{"formula": "ZrSn3S6Se2", "sg": "R-3m", "xc": "LDA", "remark": "doubtful: it includes the strain energy of another functional's geometry", "formation energy [eV per atom]": -0.68}
{"formula": "ordered In0.125Ga0.375Al0.5Sb", "sg": "R3m, no. 160", "xc": "PET-OMat-S (machine-learned potential)", "bulk modulus B [GPa]": 45}
{"formula": "Cd3Zn3S4Se2", "sg": "P3m1, no. 156", "xc": "HSE06", "formation energy [eV per atom]": -0.81}
{"formula": "half-Heusler NbIrGe", "xc": "PBEsol", "remark": "doubtful", "direction-averaged hole mass mh (harmonic mean) [m_0]": 0.660}
{"formula": "Cs2HgPbSe4", "sg": "I-4, no. 82", "xc": "LDA", "me* [m_0]": 0.24}
{"formula": "CsRhSe2", "sg": "R-3m", "xc": "r2SCAN", "me* [m_0]": 0.33}
{"formula": "Ti3RePt2", "sg": "P4/mmm, no. 123", "xc": "PET-OMat-S (machine-learned potential)", "modulus of rigidity (Hill average) [GPa]": 72.57, "polycrystalline Young's modulus (Hill) [GPa]": 193.7, "single-crystal elastic constant C11 [GPa]": 274.2, "single-crystal elastic constant C12 [GPa]": 177.0, "single-crystal elastic constant C13 [GPa]": 136.8, "single-crystal elastic constant C33 [GPa]": 306.9}
{"formula": "InTlAl3Sb5", "sg": "Imm2", "xc": "r2SCAN+SOC", "volume per atom [Å³/atom]": 31.9}
{"formula": "TiNi6Si4", "sg": "P-6m2, no. 187", "xc": "r2SCAN+rVV10", "volume per atom [Å³/atom]": 11.6}
{"formula": "BaZnO2", "sg": "Cmcm, no. 63", "case": "-1.5% (001) biaxial strain, out-of-plane dimension fixed", "xc": "M06-SX", "computed energy gap [eV]": 4.39}
{"formula": "ordered Mg0.5Zn0.5O", "sg": "I4_1/amd, no. 141", "case": "-1.6% uniaxial deformation along [001]", "xc": "HSE12s", "computed energy gap [eV]": 4.32, "experimental value": "Mg0.5Zn0.5O (alloy, P63mc): band gap = 4.5 eV (film)"}
{"formula": "NaCl-type SrS", "case": "-0.8% uniaxial deformation along [111]", "xc": "DD-r2SCANH", "computed Eg^dir [eV]": 4.659, "experimental value": "unstrained SrS (NaCl structure, Fm-3m): smallest direct gap = 4.83 eV (2 K, at X)"}
{"formula": "Mo3RhAl4", "sg": "Cmmm", "xc": "SCAN", "remark": "doubtful: it includes the strain energy of another functional's geometry", "formation energy [eV per atom]": -0.40}
{"formula": "VFe2Ni", "sg": "R-3m, no. 166", "xc": "r2SCAN", "remark": "doubtful", "density [g/cm³]": 7.680, "avg. NN distance rNN [Å]": 2.518, "unit-cell edge length a [Å]": 2.544, "unit cell dimension c [Å]": 25.61, "average distance from the V site to its 12 nearest neighbors [Å]": 2.609}
{"formula": "Mg2CdZn3Te6", "sg": "P3m1", "xc": "r2SCAN", "remark": "without LO-TO splitting", "highest phonon wavenumber at q = 0 (without LO–TO splitting) [cm^-1]": 289}
{"formula": "BeOsPb", "sg": "I4mm, no. 107", "xc": "LAK", "formation energy [eV per atom]": 0.43}
{"formula": "Cd3Sb2", "sg": "P-3m1, no. 164", "xc": "PET-MAD-S 1.6 (machine-learned potential)", "volume per atom [Å³/atom]": 27.4}
{"formula": "beta-Si3N4", "xc": "HSE06", "lowest ω_opt(Γ) (< 0 if imaginary) [cm^-1]": 182.8}
{"formula": "PdAl2", "sg": "P-62m", "xc": "HSE06", "remark": "doubtful: it includes the strain energy of another functional's geometry", "structural energy difference relative to the Fm-3m form [meV/atom]": 16.19}
{"formula": "CdZn2SeTe2", "sg": "P2, no. 3", "case": "+2.4% uniaxial deformation along [010]", "xc": "r2SCAN", "volume per atom [Å³/atom]": 26.0}
{"formula": "PtPdSe4", "sg": "P2_1/c, no. 14", "xc": "r2SCAN+rVV10", "smallest first-neighbour distance of palladium [Å]": 2.444, "distance from palladium to the furthest atom in its first coordination sphere [Å]": 2.456}
{"formula": "Li3AuSe2", "sg": "R-3c", "xc": "evGW@r2SCAN", "computed energy gap [eV]": 3.79}
{"formula": "Pt3Ni2Cd", "sg": "P4/mmm, no. 123", "xc": "PET-OMat-S (machine-learned potential)", "remark": "without LO-TO splitting", "highest phonon wavenumber at q = 0 (without LO–TO splitting) [cm^-1]": 225}
{"formula": "Ba2TeCl2", "sg": "P-3m1, no. 164", "xc": "PET-OMat-S (machine-learned potential)", "lowest ω_opt(Γ) (< 0 if imaginary) [cm^-1]": 57.36, "average lattice thermal conductivity at 300 K [W/m-K]": 1.858, "lattice thermal conductivity perpendicular to the c axis at 300 K [W/m-K]": 1.876, "κL along the c axis at 300 K [W/m-K]": 1.822, "average lattice thermal conductivity of the isotopically pure crystal at 300 K [W/m-K]": 1.867}